DFT results

1. monoclinic SnCaCl4 (C2/m, monoclinic): optB88-vdW calculated direct gap E_g,dir 3.066 eV
2. tetragonal GaAuS2 (P42/m, tetragonal): HSE calculated direct gap E_g,dir 4.286 eV
3. trigonal ordered Sn0.25Si0.75 (P3m1, trigonal), at a pressure of 2 GPa: HSE calculated direct gap E_g,dir 0.746 eV
4. orthorhombic ZnAg2O2 (Ibam, orthorhombic): DD-RSH-CAM calculated direct gap E_g,dir 2.427 eV
5. Zn2TiO4 (Fd-3m): RS-DDH calculated direct gap E_g,dir 5.739 eV; vs observed: optical gap 3.44 eV (cubic inverse spinel, direct Tauc plot, phase assigned within multiphase powder, diffuse reflectance Tauc plot)
6. hexagonal MoN2 (molybdenum dinitride) (P63/mmc, hexagonal): HLE17 calculated direct gap E_g,dir 1.097 eV
7. trigonal Zn2HgCd3Se6 (P3m1, trigonal): HSE calculated direct gap E_g,dir 1.174 eV
8. PbCdS2 (R-3m): HSE calculated direct gap E_g,dir 1.763 eV
9. Ba3Lu4O9 (R32): GGA-PBEsol calculated direct gap E_g,dir 3.148 eV; vs observed: Ba3Lu4O9 (R3): band gap 5.64 eV (powder, diffuse reflectance)
10. MgZn2S3 (I-4m2): B1WC calculated direct gap E_g,dir 3.480 eV
11. InGaZnO4 (R3m): PBEsol0 calculated direct gap E_g,dir 3.623 eV; vs observed: InGaZnO4 (R-3m): band gap 3.5 eV (single crystal)
12. ScAlN2 (P3m1): GW (G₀W₀@r²SCAN) calculated direct gap E_g,dir 4.707 eV
13. trigonal Ga3P2As (P3m1, trigonal), (0001) biaxial strain, ε = -2.25%: PBE0@PBE calculated direct gap E_g,dir 2.950 eV
14. rhombohedral AlGa2B2P5 (R3m, rhombohedral): vdW-DF-cx calculated direct gap E_g,dir 0.712 eV
15. tetragonal Be2SrN2 (I4/mcm, tetragonal), at the lattice parameters of BaBe2N2: MN12-SX calculated direct gap E_g,dir 2.045 eV
16. half-Heusler BiPdSc: HSE calculated direct gap E_g,dir 0.576 eV